We ran GGA-PBEsol on CrPtO2 (C2/m) (+2% biaxial strain in the (010) plane) and found that its lattice constant a is 4.930 Å, its lattice constant b is 2.853 Å, its lattice constant c is 6.430 Å, its density is 10.56 g/cm³, its mean distance to the nearest neighbour is 1.981 Å and its shortest distance from O to its first shell of neighbours is 1.963 Å.
We ran r²SCAN+SOC on double perovskite Ba₂CaTeO₆ (at 6 GPa) and found that its mean electron effective mass is 0.50 m_e.
When Pt3Pd5Si8 (Cm) is calculated with PET-OMat-S (machine-learned potential), the volume is 15.2 Å³/atom.
We ran GGA-PBE on a 2D sheet of ordered HfS₀.₅Se₁.₅ and found that its ionization energy is 5.50 eV.
We ran rev-vdW-DF2 on ordered HfS₀.₂₅Se₁.₇₅ (P3m1, #156) (-1% biaxial strain in the (0001) plane) and found that its lattice constant a is 3.695 Å, its lattice constant c is 24.74 Å, its density is 7.373 g/cm³, its mean distance to the nearest neighbour is 2.649 Å, its shortest distance from S to its first shell of neighbours is 2.550 Å and its longest distance from S to its first shell of neighbours is 2.550 Å.
We ran SevenNet-0 (machine-learned potential) on NiPt (R-3m) (+1% biaxial strain in the (0001) plane) and found that its energy relative to the unstrained cell is 3.597 meV/atom and its mean in-plane stress, positive in tension is 4.155 GPa.
We ran HSE on Cu2O (Pn-3m) (+3% uniaxial strain along [111], other dimensions held) and found that its theoretical smallest direct gap is 1.950 eV. In experiments on unstrained Cu2O (Pn-3m), the band gap is 2.1 eV (direct).
We ran GGA-PBEsol on InAlSe₃ (P6₃/mmc, #194) (remark: without LO-TO splitting) and found that its highest zone-center phonon frequency is 355 cm-1.
We ran GGA-PBE on Mo₂CoNi (Pmmm, #47) and found that its density of states within about 0.2 eV of the Fermi level is 0.841 states/eV per atom and its mean Fermi velocity is 3.488 10⁵ m/s.
When In₄GaBN₆ (Cm, #8) is calculated with optB88-vdW, the hole mass (harmonic mean over directions) is 0.238 m_e.
We ran GGA-PBEsol on ordered Na₀.₄Li₀.₆F (I4/mmm, #139) (+3% biaxial strain in the (001) plane, other dimensions held) and found that its energy relative to the unstrained cell is 6.709 meV/atom and its mean in-plane stress, positive in tension is 3.278 GPa.
When ordered Hf₀.₅Zr₀.₅O₂ (P3̄m1, #164) (+6.75% shear strain between [1-100] and [11-20]) is calculated with LDA (VWN), the theoretical smallest direct gap is 4.019 eV.
When BeTeO₄ (I4̄, #82) is calculated with GGA-PBEsol (remark: without LO-TO splitting), the highest zone-center phonon frequency is 810 cm-1.
We ran GFN1-xTB (tight binding) on ordered Ge₀.₂₅Si₀.₇₅ (R3m, #160) (+4.5% biaxial strain in the (0001) plane) and found that its volume is 24.1 Å³/atom.
We ran GGA-PBE on Fe6GaBi (P-6m2) (spins ferromagnetic) and found that its density of states within about 0.2 eV of the Fermi level is 0.652 states/eV per atom, its spin polarisation near the Fermi level is -8.74 % and its largest spin moment on one atom is 2.410 μB.
When ordered MgS₀.₈₇₅Se₀.₁₂₅ (P3m1, #156) (-0.5% uniaxial strain along [1-100]) is calculated with r²SCAN, the theoretical smallest direct gap is 3.224 eV.
When CoAuAs4 (C2/m) is calculated with rev-vdW-DF2, the density is 8.436 g/cm³, the mean distance to the nearest neighbour is 2.547 Å, the lattice constant a is 11.61 Å, the lattice constant b is 2.790 Å, the lattice constant c is 7.110 Å and the β of the conventional cell is 108.2 °.
When IrPt4Al7 (P2/m) (at 4 GPa) is calculated with GGA-PBEsol, the density of states within about 0.4 eV of the Fermi level is 0.315 states/eV per atom.
We ran PBE+D3(BJ) on ordered Cd₀.₂₅Hg₀.₂₅Zn₀.₅Te (I4̄, #82) (+2.25% uniaxial strain along [110], other dimensions held) and found that its theoretical band gap is 0.45 eV.
When Sn₂V₄C₃Ge₃ (P3m1, #156) is calculated with GGA-PBEsol, the theoretical band gap is 0.00 eV.
We ran PBE+rVV10L+U on MnS (R3̄m, #166) (+1.6% uniaxial strain along [0001], other dimensions held) and found that its largest spin moment on one atom is 4.536 μB, its energy relative to the unstrained cell is 1.693 meV/atom and its uniaxial stress, positive in tension is 2.098 GPa. In the lab, unstrained MnS (Fm-3m) shows an ordered moment of 4.54 μB (powder, for Mn, 4.2 K, neutron diffraction).
We ran PET-MAD-S 1.6 (machine-learned potential) on ScInN2 (P4/mmm) (-1% uniaxial strain along [001]) (remark: without LO-TO splitting) and found that its highest zone-center phonon frequency is 539 cm-1.
When FeCoNi (I4mm, #107) is calculated with WC, the density of states within about 0.2 eV of the Fermi level is 1.136 states/eV per atom, the mean Fermi velocity is 2.642 10⁵ m/s, the spin polarisation near the Fermi level is -64.21 % and the largest spin moment on one atom is 2.464 μB.
We ran r²SCAN on Ba₂LaSbO₆ (R3̄, #148) and found that its lattice constant a is 6.136 Å, its lattice constant c is 14.85 Å, its density is 6.498 g/cm³, its mean distance to the nearest neighbour is 2.192 Å, its shortest distance from La to its first shell of neighbours is 2.362 Å and its longest distance from La to its first shell of neighbours is 2.362 Å.